First-principles data

According to DFT-r2SCAN, Zn₂IrSc₃ in I4/mmm has an average DOS within approximately ±0.4 eV of the Fermi level of 0.533 states/eV per atom.
At the DFT-PBEsol level, FePt2 in I41/amd (remark: not the ground state) shows a crystallographic density Dx of 17.60 g/cm3, a mean nearest-neighbour (NN) spacing of 2.680 Å, a lattice parameter a of 3.816 Å, a c lattice constant of 23.11 Å and a mean distance between the iron site and the 12 closest atoms of 2.703 Å.
At the DFT-PBEsol level, TiMg₂O₄ in Imma (-1.6% (010) biaxial strain) shows an electron effective mass of 1.65 m_e.
At the r²SCAN+rVV10 level, Bi₂PbTe₂Se₂ in P2/m (uniaxial strain ε = -3% along [100]) shows an electron effective mass of 0.25 m_e.
According to DFT-r2SCAN, GaAuSe₂ in R-3m has a B0 of 64 GPa.
According to HSEsol, MnFe4Co3 in Pmm2 (remark: doubtful: it relaxed to a cell whose proportions differ from the given one's by over 8%) has a magnetic moment of 2.58 μB per atom.
At the DFT-PBEsol level, Ni₃V in P6₃/mmc shows an average volume per atom of 10.8 Å3/atom. When Ni3V (I4/mmm) is measured, the volume is 11.31 Å³/atom (diffraction).
According to TASK, La₂O₃ in Pnma (+1% (100) biaxial strain) has a hole effective mass (harmonic mean over directions) of 3.337 m_e.
At the HSE12s level, InY₃Mg₂ in P-3m1 shows an average DOS within approximately ±0.2 eV of the Fermi level of 0.682 states/eV per atom.
At the HSE06+D3 level, TiBr₂I₂ in Cmmm shows a lattice parameter a of 8.601 Å, a lattice constant b of 10.01 Å, a c lattice constant of 3.925 Å, a crystallographic density Dx of 4.537 g/cm3, a mean nearest-neighbour (NN) spacing of 2.554 Å and a minimum first-shell distance around Ti of 2.395 Å.
According to DFT-PBEsol, GaMnPd₂ in Fm-3m (at 20 GPa) has a magnetic moment of 1.00 μB per atom.
At the LDA (VWN) level, InAu₅Co₄ in P4/mmm shows a magnetic moment of 0.65 μB per atom.